According to hybrid DFT (HSE06), GaHgLa (P6$_{3}$/mmc) (keeping the LaZnGa lattice) has a calculated E$_{gap}$ of 0.00 eV.
According to HISS, NbTaSSe$_{3}$ (P-3m1) (at a pressure of 8 GPa) has a calculated E$_{gap}$ of 0.00 eV.
At the evGW@r2SCAN level, Ca$_{3}$SiO (Imma) (uniaxial strain ε = -2% along [100]) shows a calculated E$_{gap}$ of 0.89 eV. In the lab, unstrained Ca3SiO (Imma) shows a band gap of 0.87 eV (powder, diffuse reflectance).
According to B3PW91, PdO$_{2}$F$_{2}$ (P-1) has a calculated E$_{gap}$ of 2.47 eV.
According to hybrid DFT (HSE06), Al$_{5}$AgTi$_{4}$ (P4/mmm) (uniaxial strain ε = +1.6% along [001]) has a calculated E$_{gap}$ of 0.00 eV.
At the DFT (r2SCAN) level, RuNi4Al5 (P4/mmm) (+0.75% uniaxial strain along [001]) shows a calculated E$_{gap}$ of 0.00 eV.
According to DFT (r2SCAN), MoGeO$_{4}$ (I4$_{1}$md) has a calculated E$_{gap}$ of 0.00 eV.
According to WC, a sheet of NbS$_{2}$ has a calculated E$_{gap}$ of 0.00 eV.